1. Na$_3$MnTi$_2$S$_6$ (No. 2): r²SCAN average electron effective mass 1.90 m₀
2. ZrTaAl (No. 74): r²SCAN Ta–Ta nearest-neighbor distance 2.66 Å, Al–Al nearest-neighbor distance 2.73 Å, minimum Zr–Al interatomic distance 3.13 Å
3. C18H26CuN4O4 (P-1): r2SCAN+rVV10 DOS effective mass m$_d$* of the conduction band 9.7 m₀, effective density of states in the conduction band at 300 K 7.6e+20 cm^-3, CB1–CB2 separation within the CBM spin channel 1.41 eV, energy distance to the bottom of the conduction band of opposite spin 1.42 eV, effective mass (holes) 25 m₀, m$_{dh}$* 9.0 m₀
4. LaPtBi (No. 186): r2SCAN+rVV10 electron occupation of the 5d subshell per lanthanum atom 2.1, E$_F$-referenced center of mass of the occupied La 5d partial DOS -3.05 eV, electron occupation of the 4f subshell per lanthanum atom 0.2, E$_F$-referenced center of mass of the occupied La 4f partial DOS -2.27 eV, electron occupation of the 5d subshell per platinum atom 9.1, E$_F$-referenced center of mass of the occupied Pt 5d partial DOS -3.49 eV
5. CuMg$_{30}$TiO$_{32}$ (No. 123): HSE largest magnitude of the magnetisation integrated over one Ti-centred atomic sphere 0.68 μ_B
6. Zr$_6$RuPt (No. 139): r²SCAN L* 82, redness (a*) 0.00, color parameter b* 7, C* 7
7. La$_4$Au$_2$O$_9$ (No. 60): HSE calculated direct band gap 3.68 eV, bandgap calculated with spin–orbit coupling (SOC) 3.68 eV, calculated smallest same-k valence-to-conduction gap with SOC 3.68 eV
8. Ba$_2$OTe (No. 63): r2SCAN with spin–orbit coupling valence-band spin-splitting energy 0.00 meV, coefficient α of the SOC-induced valence-band spin splitting 0.00 eV Å, conduction-band spin splitting 0.00 meV, spin-splitting parameter α of the conduction band 0.00 eV Å
9. RhIr$_2$Ga$_4$ (No. 139): r²SCAN λ$_{dip}$ (reflectance) 710 nm, reflectivity at the bottom of the spectral dip 44 %
10. Y$_3$Zn$_2$Al (No. 123): r²SCAN product of resistivity and electron mean free path along the least favourable axis 21.6 ×10⁻¹⁶ Ω m²
11. C$_{10}$H$_{12}$N$_8$S$_2$Zn (No. 15): r2SCAN+rVV10 ΔE$_f$ -0.05 eV/atom
12. KGdMnSe$_3$ (No. 63): r2SCAN+rVV10 ΔE$_f$ -1.64 eV/atom
13. CsCuUSe3 (Cmcm): r2SCAN+rVV10 atomic volume 28.9 Å^3/atom; vs expt.: volume 29.22 Å³/atom (153 K, diffraction)
14. TaNb$_2$MoCo$_2$ (No. 42): r²SCAN average QTAIM atomic volume of Ta 15.5 Å³, average QTAIM atomic volume of Nb 14.9 Å³, average QTAIM atomic volume of Mo 17.1 Å³, average QTAIM atomic volume of Co 13.6 Å³
15. LiAgSe (No. 70): r²SCAN ΔE$_f$ -0.76 eV/atom
16. Ca$_4$AlP (No. 13): r²SCAN elastic stiffness C44 12.6 GPa, elastic stiffness C55 15.4 GPa, elastic stiffness C66 16.8 GPa, elastic stiffness C15 1.3 GPa, elastic stiffness C25 3.6 GPa, elastic stiffness C35 7.1 GPa